Calculated properties

[r²SCAN+rVV10] Li11Si6As5Te22 in C2: density = 4.58 g/cm³, energy above competing phases = 76 meV/atom, cohesive energy = 3.07 eV/atom
[r²SCAN] Ti2InC in P6_3/mmc: phonon-limited resistivity at 300 K = 11.9 μΩ cm; vs experiment: resistivity = 20 μΩ cm (300 K)
[r²SCAN, of the electrons alone, at long wavelengths] SrS7O22 in P1: birefringence = 0.091, refractive index = 1.523
[HSE06] Hg3ZrTe2Br6 in R-3m: calculated band gap = 3.26 eV
[GGA-PBEsol] LiYIn2 in Cmcm: net moment = 0.00 μB/atom
[r²SCAN+D4] tetrasulphur tetranitride in I-4m2: density = 1.93 g/cm³; vs experiment: S4N4 (monoclinic, P21/c): density = 2.24 g/cm³ (291 K)
[r²SCAN] LiBaSnGe in Cmcm: net moment = 0.00 μB/atom
[HSE06] ZnGeAsP in P2: calculated band gap = 1.17 eV
[GGA-PBE] AcIrB in Cmce: spin polarisation of the current, negative for the minority spin = 0.0 %
[G₀W₀@r²SCAN] chromium sulfur bromide in Pmmn, start: r²SCAN: band gap by G0W0 from r2SCAN = 1.97 eV, least direct gap within one spin by G0W0 from r2SCAN = 1.99 eV, splitting of the conduction edge between the spins by G0W0 from r2SCAN = 0.84 eV, splitting of the valence edge between the spins by G0W0 from r2SCAN = 0.65 eV; vs experiment: optical gap = 1.34 eV (295 K, exciton resonance from polarised reflectance)
[r²SCAN+rVV10] Li2IrPt in P-6m2: spin polarisation of the current, negative for the minority spin = 0.0 %, root-mean-square Fermi velocity = 7.11 10⁵ m/s, lowest plasma frequency of any direction = 1.02 eV, resistivity times mean free path = 8.9 10⁻¹⁶ Ω m², resistivity times mean free path, along the best axis = 6.0 10⁻¹⁶ Ω m², resistivity times mean free path, along the worst axis = 168.5 10⁻¹⁶ Ω m²
[rev-vdW-DF2] PbMgSe2 in Pmmn: energy of formation = -0.88 eV/atom
[r²SCAN+U+rVV10] V2O5 in P4/n: density = 3.58 g/cm³, energy above competing phases = -57 meV/atom; vs experiment: V2O5 (Pmmn): density = 3.35 g/cm³ (298 K)
[r²SCAN] Pt3Al5Si in C2/c: volume = 16.8 Å³/atom
[r²SCAN] NaCuF4 in P4/mbm: density = 3.69 g/cm³, cohesive energy = 3.53 eV/atom
[r²SCAN] Sr6Ni2ZnGe in Pmm2: net moment = 0.05 μB/atom
[r²SCAN] LaLu2Rh in P4/mmm: density = 9.48 g/cm³, energy above competing phases = 70 meV/atom, cohesive energy = 4.99 eV/atom, states at Fermi level = 1.04 per eV per atom
[r²SCAN+rVV10] ReO2I2 in I4/mmm: energy of formation = -0.96 eV/atom
[r²SCAN+D4] zirconium tritelluride in P2_1/m: density = 6.58 g/cm³, energy above competing phases = -10 meV/atom, states at Fermi level = 0.30 per eV per atom; vs experiment: density = 6970 kg/m³
[r²SCAN] TaW2Te6 in Cm, wavelength: 633, thickness: 10: least plasma energy over polarisations = 0.58 eV, width of the clear window above the lowest plasmon = 0.32 eV, reflectance at 633 nm = 41 %, plasmonic quality −ε1/ε2 at 633 nm = 0.00, lightness L* = 72, redness a* = -3
[HSE06] ordered ZnSe0.2S0.8 in Imm2: net moment = 0.00 μB/atom
[r²SCAN+rVV10] CdP2 in Pna21: lowest optical vibration at Γ = 56 cm⁻¹, highest vibration at Γ, with the longitudinal shift = 468 cm⁻¹
[r²SCAN+rVV10] TlPbTe2Cl2 in P2_1/m: width of the clear window above the lowest plasmon = 0.00 eV, width of the hyperbolic range of photon energy = 2.13 eV, chroma C* = 45, lightness L* = 77, redness a* = 2, yellowness b* = 45
[r²SCAN with independent particles and HSE06's gap] Nb2Ni3S8 in Pbam: limiting solar efficiency of a film 100 nm thick = 20.5 %
[r²SCAN] barium gallate in Cm: mean electron mass = 0.40 m_e
[r²SCAN] Li2HfWO6 in R3: density = 7.38 g/cm³, energy above competing phases = 41 meV/atom, cohesive energy = 6.25 eV/atom
[r²SCAN] YPd3B in Pm-3m: volume = 15.9 Å³/atom
[r²SCAN] KGaH2 in Cmcm: volume = 18.0 Å³/atom
[r²SCAN] RbBa(CO3)F in P-6m2: calculated least direct gap = 4.57 eV
[r²SCAN] AlB2-type MgB2 in P6/mmm: resistivity at 300 K of a square wire 8 nm wide in r2SCAN = 17.6 μΩ cm
[linear response in PBEsol] Sc2GeB2 in Cmmm: electron-phonon coupling λ = 0.40
[r²SCAN] BaNbCoAs2 in I-4m2: volume = 22.1 Å³/atom